We ran HSEsol on BiO4I (space group Pca21) and found that its atomic volume is 14.5 Å³/atom. In the lab, it shows a volume of 14.96 Å³/atom (296 K, diffraction).
When indium selenide (In4Se3) (space group Pnnm) is calculated with optB86b-vdW, the ΔEf is -0.43 eV atom⁻¹.
We ran BEEF-vdW on alpha-Mn2O3 (space group Pbca) (remark: in its own antiferromagnetic order) and found that its total magnetic moment per atom is 0.00 μB per atom.
We ran B3LYP on HgIn2Te4 (space group I-42m) and found that its length of lattice vector a is 6.407 Å and its lattice constant c is 13.224 Å. Measurements on HgIn2Te4 (I-42m) find a = 6.186, c = 12.37 Å (defect stannite).
When MgS (space group F-43m) is calculated with OFR2, the length of lattice vector a is 5.625 Å. In the lab, it shows a = 5.62 Å (zincblende).
We ran B3LYP on barium nickel tungsten oxide (Ba2NiWO6) (space group Fm-3m) and found that its atomic volume is 13.6 Å³/atom. Experiment gives it a volume of 13.11 Å³/atom (diffraction).
When C15 Ni2Sc is calculated with vdW-DF2, the total magnetic moment per atom is 0.00 μB per atom.
When α-NbO2 (space group I41/a) is calculated with r²SCAN, the longitudinal wave velocity vl is 7.81 km/s, the transverse speed of sound is 3.94 km/s and the θ_Debye is 575 K. In experiments on it, the longitudinal speed of sound is 7.832 km/s (tetragonal, 296 K, Hill average from single-crystal constants, ultrasonic pulse), the transverse speed of sound is 4.069 km/s (tetragonal, 298 K, Hill average from single-crystal constants, ultrasonic pulse) and the Debye temperature is 596 K (low-temperature phase (distorted rutile), from elastic constants).
When Er3Al5O12 (space group Ia-3d) is calculated with PBE0, the atomic volume is 10.6 Å³/atom. In experiments on it, the volume is 10.78 Å³/atom (293 K, diffraction).
When tetragonal BaO2 (space group I4/mmm) is calculated with r2SCAN0 (remark: of the electrons alone, at long wavelengths), the refraction index is 1.77 and the double refraction is 0.0774. Experimentally, it has a refractive index of 1.85 (at 589 nm, greatest principal value).
We ran optB88-vdW on KH3Se2O6 (space group Pbcn) and found that its atomic volume is 13.0 Å³/atom.
We ran optB86b-vdW on hexagonal SnPt and found that its length of lattice vector a is 4.150 Å and its lattice constant c is 5.485 Å. In the lab, SnPt (P63/mmc) shows a = 4.11 Å (NiAs type).
When NaB3O5 (space group P21/c) is calculated with PBE, the length of lattice vector a is 9.224 Å, the lattice parameter b is 11.126 Å, the lattice constant c is 12.223 Å and the β is 91.10 deg.
When Cs2CrO4 (space group Pnma) is calculated with optB88-vdW, the length of lattice vector a is 8.405 Å, the lattice parameter b is 6.279 Å and the lattice constant c is 11.155 Å. Experiment gives it a = 8.363, b = 6.226, c = 11.135 Å (diffraction, on the paper's own axes).
When Heusler SnTiCo2 (space group Fm-3m) is calculated with BLYP, the length of lattice vector a is 6.177 Å. Experiment gives it a = 6.076 Å.
We ran revPBE+D3 on double perovskite TaYBa2O6 (space group Fm-3m) (remark: of the electrons alone, at long wavelengths) and found that its refraction index is 2.14 and its double refraction is 0.000.